First-principles data

zinc-blende BP [F-43m] (-2.4% uniaxial strain along [001], other dimensions held) was studied in GFN1-xTB (tight binding) (remark: without LO-TO splitting), where its highest zone-center phonon frequency equals 805 cm-1. Experimentally, unstrained BP (zinc blende, F-43m) has a highest zone-centre phonon of 794 cm⁻¹ (300 K, Raman scattering). Within DFT (LDA), ordered In0.2Al0.8P [#119] is found to have a volume of 21.0 Å³/atom. Within DFT (r2SCAN), AgCu3 [#65] is found to have a volume of 13.0 Å³/atom. Within vdW-DF-C09, NbRuIrCo [#47] (remark: without LO-TO splitting) is found to have a highest zone-center phonon frequency of 220 cm-1. Li2ScTlS2Se2 [P1] (-2.25% uniaxial strain along [010]) was studied in DFT-PBEsol, where its theoretical band gap equals 1.53 eV. Rb2Cd2F4BrCl [#107] was studied in DFT-PBEsol (remark: without LO-TO splitting), where its highest zone-center phonon frequency equals 413 cm-1. Sc2ZnAl3 [#166] was studied in AM05, where its theoretical band gap equals 0.00 eV. NaYSSe [R3m] was studied in G0W0+BSE, where its binding energy of the lowest direct exciton equals 0.541 eV, its energy of the lowest bright exciton equals 3.850 eV and its refractive index at 589 nm with excitons equals 2.459. Ag5Sn [#189] (biaxial ε∥ = +2%, (0001) plane) was studied in r2SCAN+D3(BJ), where its density of states within about 0.2 eV of the Fermi level equals 0.317 states/eV per atom and its mean in-plane stress, positive in tension equals 3.214 GPa. Within OFR2, SrHg2Si2 [#139] is found to have a theoretical band gap of 0.00 eV. MgBeGe2As4 [I-4] was studied in hybrid DFT (HSE06), where its theoretical smallest direct gap equals 1.516 eV and its hole mass (harmonic mean over directions) equals 0.204 m_e. Within DFT-PBEsol, Rb2CaMgAs2 [P-4m2] is found to have a shear modulus (Hill average) of 14.66 GPa, a Young's modulus (Hill average) of 36.77 GPa, an elastic constant C11 of 53.00 GPa, an elastic constant C12 of 11.22 GPa and an elastic constant C13 of 14.98 GPa. Within HSEsol, Ca4GeSe5 [#79] is found to have a theoretical smallest direct gap of 2.812 eV and a hole mass (harmonic mean over directions) of 0.567 m_e. Within PET-OMAD-S (machine-learned potential), Ti4AlSn [#12] (remark: without LO-TO splitting) is found to have a highest zone-center phonon frequency of 299 cm-1. Within r2SCAN-L, PbO2 [#12] (+1% [010] uniaxial strain) is found to have a density of states within about 0.2 eV of the Fermi level of 0.158 states/eV per atom. Within DFT-PBEsol, K2LuAlO4 [#10] is found to have a hole mass (harmonic mean over directions) of 1.336 m_e, a shear modulus (Hill average) of 63.14 GPa, a Young's modulus (Hill average) of 158.3 GPa, a Poisson's ratio (Hill average) of 0.254 and a longitudinal speed of sound in a polycrystal of 5.937 km/s.